Al1 Co1 (Pm-3m, no. 221), on the lattice of TiCo; vdW-DF-cx; net magnetic moment μ 0.0 μ_B/atom
matlockite-type SrFCl (P4/nmm, no. 129); GLLB-SC; electron band mass 0.59 m_0
S1 Se1 Zn2 (P63mc, no. 186); HSE06@PBE; calculated VBM–CBM gap 2.6 eV
Ba3Pb2O7 (Fmmm), on the lattice of Ba3Ti2O7; AM05; electron band mass 0.30 m_0
Ge3 Hf1 N8 Si2 (Pm, no. 6); GGA-PBE; average of the 4 shortest interatomic distances from the Hf site 2.003 angstrom
P1 Ti1 (Fm-3m, no. 225); GGA-PBE; D_calc 4.224 g/cm³; mean NN distance 2.493 angstrom; a-axis lattice constant 4.986 angstrom; average of the 6 shortest interatomic distances from the P site 2.493 angstrom [measured: P1 Ti1 (P63/mmc): density = 4.08 g/cm³ (crystal or theoretical maximum density)]
Hf1 O6 Sr2 Zr1 (I4/m, no. 87), +1.6% biaxial strain in the (001) plane, other dimensions held; GGA-PBE; calculated smallest direct gap 3.943 eV
YInAlGaO6 (R3); r²SCAN+D3(BJ)-ATM; average volume per atom 11 A^3/atom
Cl1 P1 Zr1 (P3m1, no. 156), -1.2% biaxial strain in the (0001) plane; r²SCAN+rVV10; strain energy 2.971 meV/atom; average in-plane stress (tensile positive) -1.603 GPa
O4 Sc1 Ta1 (Cmc21, no. 36); GGA-PBE (remark: doubtful); hole eff. mass (directional harmonic avg.) 1.505 m_0
Ge1 Ni1 Si1 (F-43m, no. 216); WC; near-Fermi-level density of states (DOS, window half-width ≈ 0.2 eV) 0.332 states/eV per atom; mean Fermi velocity ⟨v_F⟩ 7.501 10⁵ m/s
C1 N2 Ti3 (Immm, no. 71); GGA-PBE; D_calc 5.197 g/cm³; mean NN distance 2.129 angstrom; a-axis lattice constant 3.023 angstrom; lattice parameter b 4.269 angstrom; lattice constant c 9.092 angstrom; average of the 6 shortest interatomic distances from the Ti site 2.138 angstrom
Ge2 Si2 Ti3 Zr1 (Pm, no. 6); GGA-PBEsol; formation energy -0.8 eV atom⁻¹
HfTiI8 (P2); PBE+D3(BJ) (remark: doubtful); electron band mass 2.17 m_0
ferroelectric orthorhombic ZrO2; PET-OMat-S (machine-learned potential); average volume per atom 12 A^3/atom [measured: volume = 11.28 Å³/atom (diffraction)]
LaYAl2O6 (R32), -1.6% biaxial strain in the (0001) plane; MACE-MPA-0 (machine-learned potential); average volume per atom 11 A^3/atom
Cd1 Ni2 Si1 (P63/mmc, no. 194); SevenNet-l3i5 (machine-learned potential) (remark: without LO-TO splitting); highest optical phonon frequency at Γ 365 1/cm
F2 K4 Se2 Sr1 (P4/mmm, no. 123); r²SCAN+D3(BJ); calculated smallest direct gap 1.677 eV
Ag4 Ca1 Cd1 La2 (P4/mmm, no. 123); GGA-PBE; bulk modulus B 51 GPa
Cd2 Ge1 O6 Pb1 (R3, no. 146); PET-OMat-S (machine-learned potential); bulk modulus B 127 GPa
Mn1 Pd2 (Pnma, no. 62), +2% biaxial strain in the (001) plane; GGA-PBEsol; net magnetic moment μ 0.0 μ_B/atom
F2 Hf1 Te1 (P4/mmm, no. 123), +2% biaxial strain in the (001) plane; RPBE; calculated VBM–CBM gap 0.2 eV
O6 Ru1 Sn1 Sr2 (I4/m, no. 87); GGA-PBEsol; formation energy -2.1 eV atom⁻¹
Al1 Ti1 (P-6m2, no. 187); GGA-PBE; near-Fermi-level density of states (DOS, window half-width ≈ 0.2 eV) 1.185 states/eV per atom; mean Fermi velocity ⟨v_F⟩ 3.021 10⁵ m/s; spin polarisation near the Fermi level -15.12 %; maximum spin magnetic moment on a single atom 0.220 μ_B; energy per atom referenced to the CuPt-type structure -62.05 meV/atom
wurtzite InP; GGA-PBE; average volume per atom 26 A^3/atom [measured: InP (F-43m): volume = 25.41 Å³/atom (diffraction)]
Ba3 O9 Sn1 Ti2 (Cmmm, no. 65), +1.5% biaxial strain in the (010) plane, other dimensions held; GGA-PBEsol; calculated VBM–CBM gap 2.2 eV
Cd1 Ni2 O4 (Fd-3m, no. 227); GGA-PBEsol; maximum spin magnetic moment on a single atom 0.725 μ_B
Pb4 S1 Se1 Te2 (Pm, no. 6); PET-OMat-S (machine-learned potential) (remark: doubtful: it includes the strain energy of another functional's geometry); formation energy -0.5 eV atom⁻¹
Cr1 N4 Ti3 (C2/m, no. 12); MACE-MPA-0 (machine-learned potential); average volume per atom 9 A^3/atom
simple cubic Sb, started as R-3m; DFT-LDA; average volume per atom 28 A^3/atom [measured: volume = 31.55 Å³/atom (diffraction)]
CoNi2O4 spinel (Fd-3m, no. 227); PBE+U; formation energy -1.2 eV atom⁻¹
cubic SrZrO3 (Pm-3m); MACE-MPA-0+D3(BJ) (machine-learned potential); formation energy -3.4 eV atom⁻¹ [measured: SrZrO3 (Pnma): formation enthalpy = -3.6634 eV/atom (298 K)]